{"formula": "ZrSnS2Se2", "sg": "P2/m", "case": "atomically thin sheet, 2 layers", "xc": "DFT (LDA)", "remark": "doubtful", "electronic DOS in a window of about ±0.2 eV centered on the Fermi energy [states/eV per atom]": 0.188}
{"formula": "InGa2Sb3", "sg": "P3m1", "case": "(11-20) slab, 4.4 Å film", "xc": "revPBE+D3", "IP [eV]": 4.61}
{"formula": "D022 ZrAl3", "sg": "I4/mmm", "case": "neutral Al-on-Zr antisite defect, 36-atom cell, Al-rich", "xc": "MACE-MPA-0 (machine-learned potential)", "formation energy E_f [eV]": 0.83}
{"formula": "hexagonal GaP", "xc": "DFT-PBEsol", "unit-cell parameter a [Å]": 3.831, "cell parameter along the c axis [Å]": 6.315, "density [g/cm^3]": 4.167, "average nearest-neighbour interatomic distance [Å]": 2.351, "shortest interatomic distance [Å]": 2.351, "expt.": "GaP (P63mc): a = 3.839, c = 6.34 Å (nanostructure, powder X-ray diffraction); GaP (cubic -43m, F-43m): density = 4130 kg/m³"}
{"formula": "B2 TiRu", "case": "neutral Ti-on-Ru antisite defect, 32-atom cell, Ru-rich", "xc": "DFT-PBE", "formation energy E_f [eV]": 3.34}
{"formula": "TiSiC2", "sg": "P6_3mc", "case": "(11-20) slab, 7.9 Å film", "xc": "DFT-PBEsol", "average nearest-neighbour interatomic distance [Å]": 1.878, "film thickness t from the outermost nuclear positions [Å]": 6.547, "shortest interatomic distance [Å]": 1.781}
{"formula": "MoGeSi", "sg": "I4mm", "xc": "DFT (LDA)", "remark": "doubtful: it includes the strain energy of another functional's geometry", "formation energy [eV/atom]": -0.32}
{"formula": "AlB3N4", "sg": "Amm2", "case": "neutral N vacancy (next to 4 B), 48-atom cell", "xc": "DFT-PBEsol", "theoretical largest spacing between adjacent energy levels near the Fermi level [eV]": 1.951, "theoretical HOMO-LUMO gap [eV]": 0.073}
{"formula": "Al3GaSbAs3", "sg": "R3m", "xc": "revPBE", "average electron effective mass [mₑ]": 0.07}
{"formula": "ZrTiO4", "sg": "C2/m", "xc": "MACE-MPA-0+D3(BJ) (machine-learned potential)", "formation energy [eV/atom]": -3.35, "expt.": "ZrTiO4 (orthorhombic alpha-PbO2 type, disordered, Pbcn): formation enthalpy = -2015 kJ/mol (powder, 298 K, oxide-melt solution calorimetry with tabulated oxide enthalpies)"}
{"formula": "NbSiC2", "sg": "R3m", "case": "neutral C vacancy (next to 3 Nb and 1 Si), 28-atom cell", "xc": "DFT-r2SCAN", "electronic DOS in a window of about ±0.4 eV centered on the Fermi energy [states/eV per atom]": 0.338}
{"formula": "Cu3Au-type Ag3Au", "xc": "DFT-PBE", "electronic DOS in a window of about ±0.4 eV centered on the Fermi energy [states/eV per atom]": 0.273}
{"formula": "NaZn2Ga2", "sg": "I4/mmm", "case": "(100) surface, 5.9 Å film", "xc": "DFT-PBEsol", "remark": "doubtful: it includes the strain energy of another functional's geometry", "surface energy per unit area [J m⁻²]": 0.88}
{"formula": "In2AlN2As", "sg": "Cm", "xc": "DFT-PBEsol", "theoretical band-gap energy [eV]": 0.00}
{"formula": "HfTiTa2O8", "sg": "I4/mmm", "xc": "DFT (LDA)", "remark": "doubtful", "electronic DOS in a window of about ±0.4 eV centered on the Fermi energy [states/eV per atom]": 0.566, "degree of spin polarisation around EF [%]": 53.53}
{"formula": "pyrite-type RuTe2", "xc": "DFT-PBEsol", "formation energy [eV/atom]": -0.36, "expt.": "formation enthalpy = -0.4184 eV/atom (powder, 298.15 K, Knudsen effusion mass spectrometry at 860-1030 K)"}
{"formula": "Bi3SbTe6", "case": "neutral Te vacancy (site 5 of 6) in a sheet, 20-atom cell", "xc": "DFT-PBE", "remark": "doubtful", "IP [eV]": 4.67}
{"formula": "In4P2AsSb", "sg": "R3m", "case": "neutral Sb-on-As antisite defect, 32-atom cell, from the pure elements", "xc": "DFT-PBEsol", "remark": "doubtful", "formation energy E_f [eV]": 0.46}
{"formula": "Al2Ga2PAs2Sb", "sg": "Cm", "xc": "rev-vdW-DF2", "average electron effective mass [mₑ]": 0.09}
{"formula": "KNaTiF6", "sg": "F-43m", "case": "Cs incorporated on the K sublattice, 1 in 4", "xc": "DFT-PBE", "unit-cell parameter a [Å]": 8.483, "average of the 12 shortest interatomic distances from the doping site [Å]": 3.097, "relative change in volume per atom [%]": 2.456}
{"formula": "YCo2Ge2", "sg": "I4/mmm", "xc": "DFT-r2SCAN", "electronic DOS in a window of about ±0.2 eV centered on the Fermi energy [states/eV per atom]": 0.506}
{"formula": "Al4PAs3", "sg": "Pmm2", "case": "neutral P vacancy defect, 32-atom cell, from the pure elements", "xc": "PET-OMat-S (machine-learned potential)", "formation energy E_f [eV]": 3.91}
{"formula": "TiMoSe2Te2", "sg": "P3m1", "xc": "r2SCAN+D3(BJ)", "unit-cell parameter a [Å]": 3.508, "cell parameter along the c axis [Å]": 13.42}
{"formula": "YPdAl", "sg": "P31m", "xc": "DFT-r2SCAN", "unit-cell parameter a [Å]": 7.149, "cell parameter along the c axis [Å]": 4.040}
{"formula": "GaAlO3", "sg": "R-3c", "xc": "HSE06@PBE", "theoretical band-gap energy [eV]": 4.77, "expt.": "GaAlO3 (alloy, R-3c): band gap = 6.45 eV (film, XPS energy-loss onset)"}
{"formula": "Al2NP", "sg": "P3m1", "case": "Mg incorporated on the Al sublattice (4-fold site), under +1% of biaxial strain in the (0001) plane (on the ordered crystal's own axes), 1 in 18", "xc": "DFT (LDA)", "remark": "doubtful: the moment doesn't fit the electron count, so bands are partly filled on this k-mesh", "total spin magnetic moment of the cell [μB]": 0.515, "highest spin magnetic moment among all atomic sites [μB]": 0.091}
{"formula": "hexagonal WC", "case": "(11-20) slab, 10.2 Å film", "xc": "DFT-PBE", "surface energy per unit area [J m⁻²]": 3.77, "expt.": "WC (P-6m2): mean surface energy = 2.8 J/m²"}
{"formula": "Li5AgCl6", "sg": "P-3m1", "case": "Se incorporated on the Cl sublattice (site 2 of 3), 1 in 24", "xc": "DFT-r2SCAN", "total spin magnetic moment of the cell [μB]": 1, "highest spin magnetic moment among all atomic sites [μB]": 0.311}
{"formula": "MoO2", "case": "atomically thin sheet", "xc": "DFT-PBE", "IP [eV]": 6.65}
{"formula": "MoC", "sg": "P63/mmc", "case": "(10-10) surface, 5.0 Å film", "xc": "PW91", "electronic DOS in a window of about ±0.2 eV centered on the Fermi energy [states/eV per atom]": 0.783}
{"formula": "Sn3SiGe4", "sg": "P3m1", "xc": "DFT (LDA)", "remark": "doubtful: it includes the strain energy of another functional's geometry", "formation energy [eV/atom]": 0.11}
{"formula": "AuIn2", "case": "(110) film, about 9 Å thick, with Li for the outermost Au", "xc": "DFT-PBEsol", "electronic DOS in a window of about ±0.2 eV centered on the Fermi energy [states/eV per atom]": 0.496}